{"formula": "rutile-type SiO2", "case": "at 9 GPa", "observed": "SiO2 (P42/mnm) at ambient pressure: volume = 7.77 Å³/atom (300 K, diffraction)", "xc": "CHGNet 0.3.0 (machine-learned potential)", "cell volume per atom [Å³/atom]": 7.7}
{"formula": "Hf2VN3", "sg": "P21/m", "case": "spins ferromagnetic", "xc": "revTPSS", "magnetization M [μ_B/atom]": 0.23}
{"formula": "trigonal ZnPb2SeTe2", "sg": "P3m1", "case": "at 3 GPa", "xc": "GGA-PBE", "single-crystal elastic constant C11 [GPa]": 4.71, "single-crystal elastic constant C12 [GPa]": 93.94, "single-crystal elastic constant C13 [GPa]": 30.22, "single-crystal elastic constant C33 [GPa]": 56.59, "single-crystal elastic constant C44 [GPa]": -36.96}
{"formula": "cubic Pt6MgSrO8", "sg": "Pm-3", "xc": "MACE-MPA-0 (machine-learned potential)", "lowest ω_opt(Γ) (< 0 if imaginary) [cm-1]": 94.62}
{"formula": "cubic HgTe", "sg": "F-43m", "observed": "shear modulus = 14.7 GPa, Young's modulus = 39.4 GPa (290 K, Hill average from single-crystal stiffnesses), C11 = 53.61 GPa (single crystal, 298 K), C12 = 36.6 GPa (zinc blende, 300 K), C44 = 20.4 GPa (single crystal, 290 K), Poisson's ratio = 0.35 (290 K, Hill average from single-crystal stiffnesses)", "xc": "PET-OMAD-S (machine-learned potential)", "shear modulus (VRH average) [GPa]": 8.69, "E_VRH [GPa]": 24.21, "single-crystal elastic constant C11 [GPa]": 42.36, "single-crystal elastic constant C12 [GPa]": 34.84, "single-crystal elastic constant C44 [GPa]": 15.08, "Voigt-Reuss-Hill Poisson ratio ν_VRH": 0.392}
{"formula": "monoclinic ZnCdCo2O4", "sg": "Cm", "xc": "PET-OMat-S (machine-learned potential)", "remark": "not the ground state", "cell volume per atom [Å³/atom]": 13.4}
{"formula": "trigonal Ga6In2Te3Se5", "sg": "P3m1", "case": "at 1 GPa", "xc": "DFT-LDA", "remark": "doubtful: the gap is so narrow that the bands may be inverted", "effective mass of electrons [m₀]": 0.06}
{"formula": "GeSi2N4", "sg": "Cc", "case": "+1.6% uniaxial strain along [100]", "xc": "HSE06@PBE", "calculated electronic band gap [eV]": 4.71}
{"formula": "tetragonal Cd5SeTe4", "sg": "I-4", "case": "+3% uniaxial strain along [110]", "observed": "unstrained Cd5SeTe4 (alloy, F-43m): band gap = 1.43 eV (photoluminescence)", "xc": "GGA-PBEsol", "calculated smallest valence-to-conduction band gap at the same k-point [eV]": 0.536}
{"formula": "hexagonal PbV3", "sg": "P63/mmc", "observed": "PbV3 (Pm-3n): volume = 15.04 Å³/atom (diffraction)", "xc": "r²SCAN", "cell volume per atom [Å³/atom]": 16.1}
{"formula": "YScAlN3", "sg": "P3m1", "case": "+1% biaxial strain in the (0001) plane", "xc": "GGA-PBEsol", "cell length a [angstrom]": 3.212, "lattice parameter c [angstrom]": 7.669, "calculated density [g/cm3]": 4.916, "average nearest-neighbor distance [angstrom]": 2.223, "distance from nitrogen to the closest atom in its first coordination shell [angstrom]": 2.156, "longest N bond length in the first coordination shell [angstrom]": 2.350}
{"formula": "Al2InGaS6", "sg": "P-6m2", "case": "on the lattice of Sc2InGaS6", "xc": "HSE", "calculated smallest valence-to-conduction band gap at the same k-point [eV]": 0.886}
{"formula": "rhombohedral VIrO3", "sg": "R3c", "xc": "PBE+rVV10L", "remark": "not the ground state", "calculated electronic band gap [eV]": 0.28}
{"formula": "orthorhombic MoNiSr4O8", "sg": "Cmmm", "xc": "PBE+U", "formation energy per atom [eV per atom]": -2.67}
{"formula": "cubic TiPbO3", "xc": "vdW-DF2", "calculated electronic band gap [eV]": 1.74}
{"formula": "tetragonal TiZrBa2O6", "sg": "P4/mmm", "case": "-1% biaxial strain in the (110) plane", "xc": "GGA-PBEsol", "strain energy [meV/atom]": 3.396, "avg. in-plane stress (+ = tension) [GPa]": -3.789}
{"formula": "γ-Si3N4", "sg": "Fd-3m", "case": "at 16 GPa", "observed": "Si3N4 (amorphous): electron mass = 0.5 m_e (film, approximate value)", "xc": "GGA-PBE", "effective mass of electrons [m₀]": 0.39}
{"formula": "tetragonal SnSi9", "sg": "I-4m2", "xc": "vdW-DF-cx", "remark": "doubtful: the gap is so narrow that the bands may be inverted", "m_h* (harmonic average over directions) [m₀]": 0.208}
{"formula": "tetragonal SnZrBa2O6", "sg": "P4/mmm", "case": "+2% uniaxial strain along [110]", "xc": "GGA-PBEsol", "strain energy [meV/atom]": 4.210, "uniaxial normal stress (compression negative) [GPa]": 4.752}
{"formula": "orthorhombic Sn4Pt", "sg": "Ccce", "case": "-3.6% biaxial strain in the (001) plane, other dimensions held", "xc": "r²SCAN", "DOS within ~0.2 eV of E_F [states/eV per atom]": 0.259, "strain energy [meV/atom]": 36.59, "avg. in-plane stress (+ = tension) [GPa]": -7.557}
{"formula": "orthorhombic HfGe2SiO8", "sg": "Pmmm", "xc": "GGA-PBEsol", "cell length a [angstrom]": 2.914, "b lattice parameter [angstrom]": 6.381, "lattice parameter c [angstrom]": 6.389, "calculated density [g/cm3]": 6.707, "average nearest-neighbor distance [angstrom]": 1.875, "distance from oxygen to the closest atom in its first coordination shell [angstrom]": 1.834}
{"formula": "orthorhombic Au3La2Sb", "sg": "Pmm2", "case": "-0.5% biaxial strain in the (001) plane", "xc": "GGA-PBEsol", "calculated electronic band gap [eV]": 0.00}
{"formula": "tetragonal TiO2", "sg": "P42/nmc", "xc": "GGA-PBE", "lowest ω_opt(Γ) (< 0 if imaginary) [cm-1]": -71.79}
{"formula": "tetragonal GaAlN2", "sg": "P4/mmm", "case": "+1% uniaxial strain along [110], other dimensions held", "observed": "Al0.5Ga0.5N (alloy, P63mc): electronic permittivity = 4.4 (film, in the basal plane, infrared ellipsometry)", "xc": "r²SCAN", "lowest ω_opt(Γ) (< 0 if imaginary) [cm-1]": 220.0, "ε_∞ (isotropic average)": 5.961}
{"formula": "VW3", "sg": "Cmmm", "xc": "r²SCAN", "remark": "without LO-TO splitting", "top zone-centre optical mode [cm-1]": 273}
{"formula": "HfAlC2", "sg": "R-3m", "xc": "MS2", "DOS within ~0.2 eV of E_F [states/eV per atom]": 0.515, "mean Fermi speed [10⁵ m/s]": 4.619}
{"formula": "monoclinic AlGaIn2S5O", "sg": "Cm", "xc": "GGA-PBEsol", "cell volume per atom [Å³/atom]": 18.9}
{"formula": "monoclinic ZnCa2Ge3H2", "sg": "Pm", "case": "-0.8% biaxial strain in the (100) plane", "xc": "GGA-PBE", "DOS within ~0.2 eV of E_F [states/eV per atom]": 0.030, "strain energy [meV/atom]": 1.235, "avg. in-plane stress (+ = tension) [GPa]": -1.195}
{"formula": "rhombohedral SnMnCl6", "sg": "R3", "case": "+3% biaxial strain in the (0001) plane", "xc": "r²SCAN", "magnetization M [μ_B/atom]": 0.62}
{"formula": "monoclinic MgGeN2", "sg": "P21/c", "case": "-1% biaxial strain in the (010) plane", "xc": "PET-OMAD-S (machine-learned potential)", "cell volume per atom [Å³/atom]": 12.3}
{"formula": "tetragonal HfZrO4", "sg": "P-4m2", "case": "+1% biaxial strain in the (001) plane", "xc": "GGA-PBEsol", "strain perpendicular to the (001) plane [%]": -0.397}
{"formula": "orthorhombic AlIn3As3Sb", "sg": "Pmm2", "xc": "r²SCAN+rVV10", "m_h* (harmonic average over directions) [m₀]": 0.084}